DFT results

According to PBE, FePdB2 [Amm2] (+1.2% equibiaxial strain in (001)) has an a-axis length of 3.095 Å, a lattice parameter b of 3.124 Å, a c of 7.794 Å, a density of 8.104 g/cm³, a mean nearest-neighbour (NN) spacing of 2.001 Å and a shortest center-to-vertex distance in the Fe coordination polyhedron of 2.163 Å.

At the PBE level, Ga2AlP3 [C222] shows an a-axis length of 5.506 Å, a lattice parameter b of 16.52 Å, a c of 5.504 Å, a density of 3.442 g/cm³ and a mean nearest-neighbour (NN) spacing of 2.381 Å.

At the rev-vdW-DF2 level, Ge2Ga2O5 [P-3m1] shows an a-axis length of 3.104 Å, a c of 12.83 Å, a density of 5.659 g/cm³ and a mean nearest-neighbour (NN) spacing of 2.133 Å.

According to PBEsol, MgTi2P2O10 [P21/c] has an a-axis length of 7.358 Å, a lattice parameter b of 7.424 Å, a c of 7.306 Å, a density of 3.265 g/cm³, a mean nearest-neighbour (NN) spacing of 1.627 Å and a lattice angle β of the conventional cell of 119.3 deg. When it is measured, a = 7.367, b = 7.385, c = 7.373 Å (powder X-ray diffraction, on the paper's own axes).

According to PBE+U, Na4FeNi2O6 [C2/m] has an a-axis length of 7.879 Å, a lattice parameter b of 5.734 Å, a c of 7.799 Å and a lattice angle β of the conventional cell of 90.40 deg.

According to r2SCAN, AlGaAsP [Pmm2] has an a-axis length of 3.935 Å, a lattice parameter b of 3.936 Å, a c of 11.13 Å, a density of 3.901 g/cm³, a mean nearest-neighbour (NN) spacing of 2.403 Å and a shortest center-to-vertex distance in the As coordination polyhedron of 2.438 Å.

According to PBEsol, rock salt lanthanum monoarsenide [Fm-3m] (under 1 GPa pressure) has an a-axis length of 6.085 Å, a density of 6.303 g/cm³, a mean nearest-neighbour (NN) spacing of 3.043 Å, a shortest center-to-vertex distance in the La coordination polyhedron of 3.043 Å, a longest La bond length in the first coordination shell of 3.043 Å and a ΔV/V0 of -1.340 %. When LaAs (NaCl type (B1), Fm-3m) at ambient pressure is measured, a = 6.13 Å.

At the PBE level, Pt4GeSi3 [Pm] (+0.5% [010] uniaxial strain) shows an a-axis length of 5.702 Å, a lattice parameter b of 3.667 Å, a c of 6.037 Å, a density of 12.33 g/cm³, a mean nearest-neighbour (NN) spacing of 2.446 Å and a shortest center-to-vertex distance in the Pt coordination polyhedron of 2.417 Å.

At the r2SCAN level, YAl5N6 [P-3m1] (under 4 GPa pressure) shows an a-axis length of 2.948 Å, a c of 14.50 Å, a density of 4.686 g/cm³, a mean nearest-neighbour (NN) spacing of 2.066 Å, a shortest center-to-vertex distance in the N coordination polyhedron of 2.031 Å and a longest N bond length in the first coordination shell of 2.287 Å.

At the PBEsol level, cubic perovskite BaFeO3 shows an a-axis length of 3.888 Å, a density of 6.813 g/cm³ and a mean nearest-neighbour (NN) spacing of 2.105 Å. Measurements on it find a = 3.97 Å (cubic perovskite, powder). Measurements on BaFeO3 (perovskite type) find a density of 6.303 g/cm³ (X-ray cell volume).

According to PBEsol, MoMnO4 [Cmmm] (under 5 GPa pressure) has an a-axis length of 6.570 Å, a lattice parameter b of 6.390 Å, a c of 2.795 Å, a density of 6.082 g/cm³, a mean nearest-neighbour (NN) spacing of 1.889 Å and a mean distance between the molybdenum site and the 6 closest atoms of 1.964 Å. Experiment gives MoMnO4 (α, C2/m) at ambient pressure a density of 4.05 g/cm³ (297 K, pycnometry).

According to PBE, LaCo2Ga [Pnma] has an a-axis length of 6.957 Å, a lattice parameter b of 5.550 Å and a c of 7.384 Å.

According to PBEsol, InCu3O2 [R-3m] (+0.8% equibiaxial strain in (0001)) has an a-axis length of 5.786 Å, a c of 9.641 Å, a density of 6.013 g/cm³, a mean nearest-neighbour (NN) spacing of 1.939 Å, a shortest center-to-vertex distance in the In coordination polyhedron of 2.452 Å and a longest In bond length in the first coordination shell of 2.452 Å.

According to PBE, Pd2Ni3 [C2/m] (ferromagnetically ordered) has an a-axis length of 8.763 Å, a lattice parameter b of 2.672 Å, a c of 6.446 Å, a density of 10.09 g/cm³, a mean nearest-neighbour (NN) spacing of 2.545 Å and a lattice angle β of the conventional cell of 121.9 deg.

At the PBEsol level, Pt2Ge [P63/mmc] (at 4.5 GPa) shows an a-axis length of 4.196 Å, a c of 5.859 Å, a density of 17.21 g/cm³, a mean nearest-neighbour (NN) spacing of 2.558 Å, a shortest center-to-vertex distance in the Ge coordination polyhedron of 2.422 Å and a longest Ge bond length in the first coordination shell of 2.422 Å.

At the PBE level, WMoSi4 [C2/m] shows an a-axis length of 8.513 Å, a lattice parameter b of 3.226 Å, a c of 6.451 Å, a density of 7.944 g/cm³, a mean nearest-neighbour (NN) spacing of 2.612 Å and a lattice angle β of the conventional cell of 112.3 deg.